HSE06 predicts that SiGe4C3 in I-42m has a V/N of 14.0 A^3/atom.

Experimentally, Au2Ti (I4/mmm) has a volume of 16.74 Å³/atom (diffraction). TM predicts that Au2Ti in I4/mmm has a V/N of 16.6 A^3/atom.

PBEsol gives Sr3Sc2O7 in I4/mmm a V/N of 14.3 A^3/atom.

PBEsol gives tantalum monophosphide in I41md (uniaxial strain ε = -1% along [001]) a V/N of 15.4 A^3/atom.

r²SCAN+SOC gives Ga3Zn3Hf in R-3m (under biaxial strain of -1% in the (0001) plane) a V/N of 17.4 A^3/atom.

MACE-MPA-0 (machine-learned potential) gives Cu6GeO8 in Fm-3m (6 GPa) a V/N of 12.3 A^3/atom.

PBEsol predicts that ScAl6BN8 in P3m1 has a V/N of 10.4 A^3/atom.

rev-vdW-DF2 predicts that TiMo2S8 in P-3m1 (at 1 GPa) has a V/N of 22.5 A^3/atom.

PET-OMat-S (machine-learned potential) predicts that ScBiSn2Se2S3 in Cm has a V/N of 27.4 A^3/atom.

HSE06 gives CdAg2SiSe4 in I-42m a V/N of 25.9 A^3/atom.

MACE-MPA-0+D3(BJ) (machine-learned potential) predicts that ordered GaTe0.5Se0.5 in P-6m2 has a V/N of 26.7 A^3/atom.

r2SCAN gives TaNb2WC4 in R-3m (R-3m order with 20% unlike pairs) a V/N of 11.0 A^3/atom.

HSE06 predicts that Y3Ni4Zn2 in C2/m has a V/N of 17.3 A^3/atom.

r2SCAN predicts that Al3Ag3Y3SrBa2 in Imm2 has a V/N of 28.2 A^3/atom.

When Ti (P63/mmc) is measured, the volume is 17.66 Å³/atom (diffraction). r2SCAN predicts that titanium in Cccm has a V/N of 17.2 A^3/atom.

rVV10 predicts that Mn2Fe3Al4 in P-3m1 (at 12 GPa) has a V/N of 11.5 A^3/atom.

SevenNet-l3i5 (machine-learned potential) predicts that Y5O in R-3m has a V/N of 27.1 A^3/atom.

mBEEF predicts that WVGe in P4/nmm has a V/N of 14.9 A^3/atom.

LDA predicts that Sn2MgSrSe4 in Cmmm (under biaxial strain of +3% in the (100) plane) has a V/N of 25.7 A^3/atom.

Measurements on unstrained NaBF4 (Cmcm) find a volume of 12.11 Å³/atom (diffraction). PBEsol gives ferruccite (NaBF4) in Cmcm (+1.2% uniaxial strain along [001]) a V/N of 12.1 A^3/atom.

r2SCAN gives SrCa2Te3 in C2/c a V/N of 34.3 A^3/atom.

MS-PBEl predicts that In8Cu2AuPd in I4/mmm has a V/N of 21.7 A^3/atom.

PET-MAD-S 1.6 (machine-learned potential) gives ordered Pb3Mg2Se2Te0.5S2.5 in Pm a V/N of 25.2 A^3/atom.

rev-vdW-DF2 gives CdSbO2F in P21/m (uniaxial strain ε = -1% along [010]) a V/N of 15.7 A^3/atom.